Compound, Symmetry, Case, experiment, Functional, Remark, Result
PbFeVO₅, C2/m, -, -, PBE+U, -, magnetic moment 0.00 Bohr magnetons per atom
LaBi₂O₄Cl, P4/mmm, -, -, r²SCAN, -, CBM effective mass 0.30 m₀
ScY₂N₃, P-3m1, -, -, MACE-MPA-0 (machine-learned potential), -, formation enthalpy -1.77 eV atom⁻¹
B1 HfN, -, biaxially strained by -1% in the (001) plane, "unstrained HfN (Fm-3m): band gap 0 eV (a metal, no gap)", PBEsol, -, calculated E_gap 0.00 eV
CoAl₂O₄, Fd-3m, biaxially strained by +1.2% in the (001) plane, -, PBEsol, -, lowest Γ-point phonon frequency excluding acoustic modes (imaginary reported as negative) 183.1 1/cm
LaRh3Ga2, P6/mmm, -2% biaxial strain in the (0001) plane, -, PBEsol, -, perpendicular strain ε_⊥ along the (0001) normal 1.688 %
SnSi₃O₈, P2/m, biaxially strained by +1.6% in the (001) plane, -, PBE, -, calculated E_gap 2.70 eV
antiperovskite Na₃OI, -, biaxially strained by +2.4% in the (001) plane, -, PBE, -, ε(0) 9.0
Sr₂BiNbO₆, I4/m, -, -, LDA, -, hole effective mass (harmonic mean over directions) 0.433 m₀
FeCo₂Ni₃, P4mm, -, -, PBEsol, -, volume per atom 10.5 A^3/atom
NaCl-type LiH, -, "ε_[110] = +1.5%, uniaxial", unstrained LiH (Fm-3m): volume 8.45 Å³/atom (diffraction), MACE-MPA-0 (machine-learned potential), -, volume per atom 8.1 A^3/atom
Pb₂ZrRuO₆, C2/m, -, -, PBEsol, doubtful: it includes the strain energy of another functional's geometry, formation enthalpy -1.77 eV atom⁻¹
W₂MoSi₆, C222, -, -, WC, -, formation enthalpy -0.41 eV atom⁻¹
SiGe, P-6m2, -, -, LDA, -, volume per atom 20.6 A^3/atom
Ga6Te3SeS2, -, sheet, -, HSE06@PBE, -, calculated E_gap 2.07 eV
lacunar spinel Mo₄AlS₈, F-43m, at 1.5 GPa, -, AM05, doubtful: the smearing may have much effect on the result, magnetic moment 0.01 Bohr magnetons per atom
CdS, P-6m2, -, -, PBE, doubtful: it includes the strain energy of another functional's geometry, E − E_WZ 331.4 meV per atom
BiSb₃SeTe₅, R3m, -, -, PET-MAD-S 1.6+D3(BJ) (machine-learned potential), -, bulk modulus K 32 GPa
α-Si₃N₄, -, -, volume 10.49 Å³/atom (diffraction), PET-MAD-S 1.6 (machine-learned potential), -, volume per atom 10.4 A^3/atom
Ti₄AlInN₂, P-6m2, -, -, r²SCAN, -, lattice constant a 3.028 angstrom; unit cell dimension c 13.83 angstrom; mass density 5.465 g/cm³; avg. NN distance r_NN 2.290 angstrom
YLuAl₂O₆, P-3m1, "(10-10) plane strained biaxially by +2%, remaining dimensions unchanged", -, r²SCAN, -, avg. NN distance r_NN 1.950 angstrom; minimum first-shell distance around Lu 2.245 angstrom; largest Lu–ligand distance in the first coordination shell 2.258 angstrom
SnSSe, -, isolated sheet, -, PET-OMAD-S (machine-learned potential), without LO-TO splitting, highest Γ-point phonon frequency 335 1/cm
thortveitite-type In2Ge2O7, C2/m, +0.8% uniaxial strain along [100], -, PBE, -, largest In–ligand distance in the first coordination shell 2.267 angstrom; average lateral strain -0.290 %
NbFeN2, P-4m2, -, -, PET-OMat-S (machine-learned potential), -, C44 15.82 GPa; Hill-averaged Poisson ratio 0.376; v_L (polycrystal) 4.404 km/s; shear sound speed (polycrystalline) 1.966 km/s; Debye temperature Θ_D from the average sound velocity 290.6 K
TlInP₂, R3m, biaxially strained by +2% in the (11-20) plane, -, PBE, -, perpendicular strain ε_⊥ along the (11-20) normal -1.180 %
Sr2TiSnO6, Fm-3m, +2% biaxial strain in the (001) plane, -, PBEsol, -, volume per atom 13.0 A^3/atom
cubic BaSnO3, Pm-3m, -, "longitudinal speed of sound 6150 m/s (cubic perovskite), transverse speed of sound 3333 m/s (cubic, single crystal, 298 K, flux-grown), Debye temperature 522 K (ceramic, from elastic constants, 95% dense, ultrasonic pulse-echo)", rigid-ion Morse (force field), -, v_L (polycrystal) 6.206 km/s; shear sound speed (polycrystalline) 3.581 km/s; Debye temperature Θ_D from the average sound velocity 490.6 K
NaLaHf₂O₆, Cmmm, -, -, MACE-MPA-0 (machine-learned potential), -, lowest Γ-point phonon frequency excluding acoustic modes (imaginary reported as negative) -94.70 1/cm
ZrSnS₂Se₂, Pm, -, -, LAK, doubtful: it includes the strain energy of another functional's geometry, formation enthalpy -0.96 eV atom⁻¹
HfZrTaN₃, P2₁/m, -, -, PBE, -, volume per atom 11.5 A^3/atom
LiGaSSe, -, isolated sheet, -, PBEsol, -, density of states within about 0.2 eV of the Fermi energy 1.101 states/eV per atom
AgIn2, P6/mmm, -, -, WC, -, average v_F 11.20 10⁵ m/s